Q: What does EAM (force field) give for TaPd (P4/nmm, tetragonal) ((001)-plane biaxial strain: -1.5%) (remark: doubtful: it relaxed to a cell whose proportions differ from the given one's by over 8%)?
A: The volume is 17.0 Å³/atom.

Task: estimate the DFT-PBEsol result for HfSiC2 (P6_3mc, hexagonal) (at p = 5 GPa).
Answer: volume 12.7 Å³/atom

Task: estimate the PBEsol+D3(BJ) result for ordered In0.2Al0.8Sb (Cm, monoclinic).
Answer: volume 29.4 Å³/atom

In experiments on unstrained KTaO3 (Pm-3m), the volume is 12.69 Å³/atom (298 K, diffraction).
Q: What does DFT-HSE06 give for KTaO3 (Pm-3m) (+2% uniaxial strain along [111])?
A: The volume is 12.8 Å³/atom.

Q: What does GFN1-xTB (tight binding) give for GeBi4Te7 (P-3m1, trigonal) (-1.6% axial strain in the [11-20] direction)?
A: The volume is 28.8 Å³/atom.

Q: What does MS2 give for Cr3Ge (Pm-3n) (-2% biaxial strain in the (001) plane)?
A: The volume is 11.3 Å³/atom.

Q: What does PET-OMAD-S+D3(BJ) (machine-learned potential) give for NS2O (P-1, triclinic)?
A: The volume is 16.9 Å³/atom.

Task: estimate the r²SCAN+D3(BJ) result for beryllium selenide (P-3m1, trigonal).
Answer: volume 18.3 Å³/atom

Task: estimate the DFT-r2SCAN result for WTi3C4 (Pmm2, orthorhombic).
Answer: volume 10.7 Å³/atom

Q: What does DFT-PBEsol give for ScTi2PdN (I4/mcm)?
A: The volume is 14.2 Å³/atom.

Q: What does DFT-r2SCAN give for NaAlGeO4 (I-4, tetragonal)?
A: The volume is 13.9 Å³/atom.

Task: estimate the rVV10 result for SnVSe2Te2 (P3m1, trigonal).
Answer: volume 27.1 Å³/atom

As measured, YO2 (P21/c) has a volume of 17.16 Å³/atom (diffraction).
Q: What does DFT-PBEsol give for YO2 (C2/m, monoclinic)?
A: The volume is 12.6 Å³/atom.

Q: What does PBEsol+D3 give for copper aluminum telluride (I-42d, tetragonal) ((001)-plane biaxial strain: -1.6%)?
A: The volume is 26.2 Å³/atom.

When GeO2 (P42/mnm) is measured, the volume is 9.21 Å³/atom (diffraction).
Q: What does PET-OMAD-S (machine-learned potential) give for GeO2 (Ama2)?
A: The volume is 16.4 Å³/atom.

Task: estimate the PET-OMAD-S (machine-learned potential) result for LiIrTe2 (P-3m1, trigonal).
Answer: volume 21.0 Å³/atom

Task: estimate the DFT-PBEsol result for Ga2Sb (P63/mmc) (-1.2% uniaxial strain along [0001]).
Answer: volume 21.2 Å³/atom

Q: What does DFT-PBEsol give for MgY2GeO6 (R-3, rhombohedral)?
A: The volume is 10.9 Å³/atom.

Q: What does DFT-r2SCAN give for Na2CdSnTe4 (I-4)?
A: The volume is 38.4 Å³/atom.

Q: What does DFT (LDA) give for MgCN2 (R-3m) (+1.5% biaxial strain in the (0001) plane)?
A: The volume is 10.7 Å³/atom.

Task: estimate the DFT-r2SCAN result for Cs2Rb2BeAsP (R3m, rhombohedral) ((0001)-plane biaxial strain: +0.75%).
Answer: volume 40.4 Å³/atom

Task: estimate the r²SCAN+rVV10 result for V2Co3Ni (Cmmm, orthorhombic) (at p = 2.5 GPa).
Answer: volume 10.7 Å³/atom

Q: What does DFT-PBEsol give for ZnNbPt2 (P4/mmm, tetragonal)?
A: The volume is 14.9 Å³/atom.

Q: What does vdW-DF2 give for Sr2CaSnO (P4/mmm, tetragonal)?
A: The volume is 27.2 Å³/atom.